DFT results

formula; space group; case; functional; remark; computed band gap [eV]; measured
CsVO3 (cesium vanadium trioxide); #57; -; HSE06+D3; -; 4.87; optical gap = 3.4 eV (absorption edge, approximate)
Ba2ZrS4; I4/mmm; -; PBE0; -; 2.04; -
jalpaite (Ag3CuS2); -; -; optB88-vdW; -; 0.16; optical gap = 1.05 eV (at room temperature, by diffuse reflectance, on a powder)
Ba2GdInTe5; #36; on the r2SCAN+rVV10 structure; HISS; -; 1.64; -
tetragonal lead(II) titanate; #99; -; HSE06, corrected for spin-orbit coupling; -; 3.19; -
ReCl3; R-3m; -; HSE; it relaxed far from the starting structure; 1.79; -
KNb3O8 (potassium triniobate); #63; -; HSE; -; 4.21; optical gap = 3.06 eV (solid-state synthesis, photocatalyst powder)
Sr2PbO4-type dicadmium stannate; -; -; optB88-vdW; -; 0.47; -